Simulation summary

Calculations on BaAu2GeTe4 (#23) with PET-MAD-S 1.6 (machine-learned potential) (remark: doubtful: it relaxed to a cell whose proportions differ from the given one's by over 8%) yield an energy of formation of -0.63 eV/atom.
Calculations on CaMoN2 (#194) with SevenNet-0 (machine-learned potential) yield an energy of formation of -0.92 eV/atom.
Calculations on Sc6O (P-31m) with DFT-PBEsol yield an energy of formation of -0.87 eV/atom.
With SCAN, we obtain for Mg2V2O7 (#12) (remark: doubtful: it includes the strain energy of another functional's geometry) an energy of formation of -2.82 eV/atom. In the lab, Mg2V2O7 (P-1) shows a formation enthalpy of -2835 kJ/mol (298 K, Kubaschewski's thermochemical tables).
Calculations on LiAgGa2Se4 (#121) with DFT (r2SCAN) yield an energy of formation of -0.77 eV/atom.
Calculations on InAu2AsTe4 (#1) with DFT-PBEsol yield an energy of formation of 0.01 eV/atom.
With OFR2, we obtain for PdPt2Al3 (P4/mmm) an energy of formation of -0.91 eV/atom.
Calculations on CuGaSeS (I212121) with PET-MAD-S 1.6 (machine-learned potential) yield an energy of formation of -0.65 eV/atom.
Calculations on BeCuAgSnTe4 (#82) with PET-OMat-S (machine-learned potential) yield an energy of formation of -0.19 eV/atom.
Calculations on Zr2InC (#160) with BEEF-vdW yield an energy of formation of -0.71 eV/atom.
Calculations on AuPdAgIn (#47) with rMS-RPBEl yield an energy of formation of -0.29 eV/atom.
Calculations on Cu2CdTiS2Se2 (#42) with DFT (LDA) (remark: doubtful: it includes the strain energy of another functional's geometry) yield an energy of formation of -0.65 eV/atom.
With DFT (r2SCAN), we obtain for ScZnAlO4 (#160) an energy of formation of -3.05 eV/atom.
Calculations on NaLi2TlI4 (#65) with PET-MAD-S 1.6+D3(BJ) (machine-learned potential) yield an energy of formation of -1.38 eV/atom.
Calculations on HfRhP (#189) with MACE-MPA-0 (machine-learned potential) yield an energy of formation of -1.18 eV/atom.
Calculations on CaTiF5 (C2/c) with DFT (LDA) (remark: doubtful: it includes the strain energy of another functional's geometry) yield an energy of formation of -3.74 eV/atom.